DFT results

Within r²SCAN, Y2Ir4GaSn3 (P-4m2) is found to have a mean atomic volume of 20.3 A^3/atom. AgPb(CO3)2 (C2/c) was studied in r²SCAN, where its mean atomic volume equals 12.8 A^3/atom. In experiments on AgF (Fm-3m), the volume is 14.89 Å³/atom (diffraction). AgF (Pm-3m) was studied in r²SCAN, where its mean atomic volume equals 13.2 A^3/atom. MnScInTe3 (Cmcm) was studied in r²SCAN+rVV10, where its mean atomic volume equals 29.1 A^3/atom. SnTe3 (Cmcm) was studied in r²SCAN+rVV10, where its mean atomic volume equals 31.9 A^3/atom. Within r²SCAN, Zr2IrPdCu2Al2 (P-4m2) is found to have a mean atomic volume of 15.7 A^3/atom. Within r²SCAN, La2AlGe2 (C2/c) is found to have a mean atomic volume of 24.6 A^3/atom. Within r²SCAN, Sr2Cu3AgSn4 (P-4m2) is found to have a mean atomic volume of 22.9 A^3/atom. Within r²SCAN, La3ZnGa (Fmmm) is found to have a mean atomic volume of 28.4 A^3/atom. Within r²SCAN, SrCa2Ga6 (P6/mmm) is found to have a mean atomic volume of 23.9 A^3/atom. Within r²SCAN, BaAgIn2Sn (Imm2) is found to have a mean atomic volume of 28.5 A^3/atom. ThSi2-type GdSi2 was studied in r²SCAN, where its mean atomic volume equals 19.4 A^3/atom. K2LiInP2 (Ibam) was studied in r²SCAN+rVV10, where its mean atomic volume equals 24.8 A^3/atom. Within r²SCAN+rVV10, C19H12BrN (P-1) is found to have a mean atomic volume of 9.9 A^3/atom. K2TbTmS4 (P2/m) was studied in r²SCAN+rVV10, where its mean atomic volume equals 25.1 A^3/atom. Sc2Ag8Zn (C2/m) was studied in r²SCAN, where its mean atomic volume equals 17.8 A^3/atom. Within r²SCAN, Zr2PdPtCu2Al2 (P-4m2) is found to have a mean atomic volume of 15.9 A^3/atom. As measured, Nd4MnOSe6 (P63mc) has a volume of 22.90 Å³/atom (diffraction). Within r²SCAN, Nd4MnOSe6 (P63mc) is found to have a mean atomic volume of 23.7 A^3/atom. Experiment gives Hf3Rh5 (Pbam) a volume of 15.90 Å³/atom (diffraction). Within r²SCAN, Hf3Rh5 (Pbam) is found to have a mean atomic volume of 16.1 A^3/atom. Within r²SCAN+rVV10, C15H20N2O3 (Cc) is found to have a mean atomic volume of 8.5 A^3/atom. Mn3AlC (Pm-3m) was studied in r²SCAN, where its mean atomic volume equals 12.4 A^3/atom. AlNbO4 (Pnc2) was studied in r²SCAN, where its mean atomic volume equals 10.1 A^3/atom. Within r²SCAN, Ta6CoAs2 (P-62m) is found to have a mean atomic volume of 16.3 A^3/atom. Ba2CuNpS5 (Cmc21) was studied in r²SCAN+rVV10, where its mean atomic volume equals 25.3 A^3/atom. CsLiAlSb2 (C2/m) was studied in r²SCAN+rVV10, where its mean atomic volume equals 31.2 A^3/atom. Within r²SCAN+U+rVV10, Cs3CrBr6 (P21/c) is found to have a mean atomic volume of 38.5 A^3/atom. Fr5RbF6 (C2/m) was studied in r²SCAN, where its mean atomic volume equals 28.1 A^3/atom. Within r²SCAN, Nb6O (C2/m) is found to have a mean atomic volume of 16.4 A^3/atom. Within r²SCAN+rVV10, Na2PbUTe4 (P2/m) is found to have a mean atomic volume of 32.7 A^3/atom. SmCr2Si2 (I4/mmm) was studied in r²SCAN, where its mean atomic volume equals 17.5 A^3/atom. TaV3C2As2 (P3m1) was studied in r²SCAN, where its mean atomic volume equals 12.4 A^3/atom. In the lab, C5H5AuClOP (Fdd2) shows a volume of 12.69 Å³/atom (103 K, diffraction). C5H5AuClOP (Fdd2) was studied in r²SCAN+rVV10, where its mean atomic volume equals 12.3 A^3/atom.